Computed values

Q: What does PBEsol give for ZnCd2S2Te [Imm2, No. 44]?
A: The calculated energy gap is 0.48 eV.

Q: What does r²SCAN give for hexagonal-diamond Ge [P63/mmc, No. 194] (+2.4% biaxial strain in (0001), no Poisson relaxation)?
A: The calculated energy gap is 0.00 eV.

Q: What does HISS give for WVN [P2/m]?
A: The calculated energy gap is 0.00 eV.

Task: estimate the HSE06 result for Ga6PAs4Sb [P3m1, No. 156].
Answer: calculated energy gap 0.39 eV

Q: What does DD-r²SCANH give for Ge3Se4O2 [P1, No. 1] (+2.4% biaxial strain in (010), no Poisson relaxation)?
A: The calculated energy gap is 2.44 eV.

Q: What does r²SCANh+SOC give for Ba4N2HBr [R-3m, No. 166]?
A: The calculated energy gap is 1.92 eV.

Q: What does PBEsol give for Ti2Ta2CN [P3m1, No. 156]?
A: The calculated energy gap is 0.00 eV.

Q: What does LDA give for TaWSe3S [Pm] (-0.75% biaxial strain in the (001) plane)?
A: The calculated energy gap is 0.00 eV.

Q: What does MS2 give for AlB2-type TaB2 (under uniaxial strain of -2% in the [11-20] direction)?
A: The calculated energy gap is 0.00 eV.
As measured, unstrained TaB2 (P6/mmm) has a band gap of 0 eV (metallic, no gap).

Q: What does HISS+SOC give for Sn6S2SeTe3 [C2/m, No. 12] (remark: doubtful: so small a gap may close between the k-points)?
A: The calculated energy gap is 0.07 eV.

Task: estimate the HSE06 result for Mo2WSe2Te4 [P3m1, No. 156] (under biaxial strain of -1% in the (0001) plane).
Answer: calculated energy gap 1.00 eV

Q: What does DD-r²SCANH give for orthorhombic perovskite InBiO3 [Pna21, No. 33] (+2.4% biaxial strain in (001), no Poisson relaxation)?
A: The calculated energy gap is 4.69 eV.

Task: estimate the HSE06 result for ZrSr6O8 [Fm-3m, No. 225] (under 6 GPa).
Answer: calculated energy gap 5.44 eV

Q: What does HSE06 give for AlOsMn [P4/nmm, No. 129] (under uniaxial strain of +2% in the [100] direction)?
A: The calculated energy gap is 0.00 eV.

Q: What does r²SCAN+rVV10 give for NiS2 [P-3m1, No. 164] (cell parameters taken from NiSe2)?
A: The calculated energy gap is 0.00 eV.
Measurements on unstrained NiS2 (cubic pyrite, Pa-3) find a band gap of 0.5 eV (optical spectroscopy).

Q: What does HSEsol give for Hg2CdSe3 [Cmc21, No. 36]?
A: The calculated energy gap is 0.32 eV.

Q: What does r²SCAN+D3(BJ)-ATM give for cubic ZnSe (under uniaxial strain of +3% in the [001] direction)?
A: The calculated energy gap is 1.82 eV.
Experiment gives unstrained ZnSe (cubic, F-43m) a band gap of 2.6 eV.

Task: estimate the HSE06 result for chalcostibite CuSbS2 [Pnma, No. 62] (under 4 GPa).
Answer: calculated energy gap 1.57 eV
Experiment gives CuSbS2 (Pnma) at ambient pressure a band gap of 1.5 eV.

Q: What does r²SCAN+SOC give for Cd3BeTe4 [I-42m, No. 121]?
A: The calculated energy gap is 1.39 eV.

Task: estimate the PBEsol result for Mg2InN [R-3m].
Answer: calculated energy gap 0.00 eV

Task: estimate the mBEEF result for CuAsS2 [Pnma].
Answer: calculated energy gap 0.45 eV

Task: estimate the AM05 result for GaSr5 [P4/mmm, No. 123] (cell parameters taken from Ca5Ga).
Answer: calculated energy gap 0.00 eV

Task: estimate the HISS result for NbTaZr2Ge2 [Immm, No. 71] (under biaxial strain of -1.5% in the (001) plane).
Answer: calculated energy gap 0.00 eV

Q: What does evGW0@r²SCAN give for AlIrRuTi [F-43m, No. 216]?
A: The calculated energy gap is 0.63 eV.

Task: estimate the rVV10 result for H5NBr2 [Imm2].
Answer: calculated energy gap 4.07 eV

Task: estimate the r²SCAN+D3(BJ) result for AlCdSbSe [R3m, No. 160] (under biaxial strain of -1.2% in the (0001) plane).
Answer: calculated energy gap 0.86 eV

Task: estimate the HSE06 result for ZnBeS2 [I-42d, No. 122].
Answer: calculated energy gap 4.15 eV

Task: estimate the HSE06 result for RbO2Cl [Cmcm, No. 63].
Answer: calculated energy gap 4.28 eV

Q: What does WC give for RuLaBa2O6 [R-3, No. 148] (remark: not the ground state; doubtful: the gap is so narrow that the bands may be crossed or inverted)?
A: The calculated energy gap is 0.09 eV.

Task: estimate the HSE12 result for ordered Ga0.25Al0.75N [C2/m, No. 12] (-3% biaxial strain in (001), no Poisson relaxation).
Answer: calculated energy gap 5.37 eV
In experiments on Ga0.25Al0.75N (alloy, wurtzite, P63mc), the band gap is 5.25 eV (film, 300 K, deep-UV photoluminescence).

Q: What does HSE06 give for sinoite (Si2N2O) (under uniaxial strain of -0.5% in the [001] direction)?
A: The calculated energy gap is 6.60 eV.

Task: estimate the HSE06 result for Ga2Rh3Mo [P4/mmm, No. 123].
Answer: calculated energy gap 0.00 eV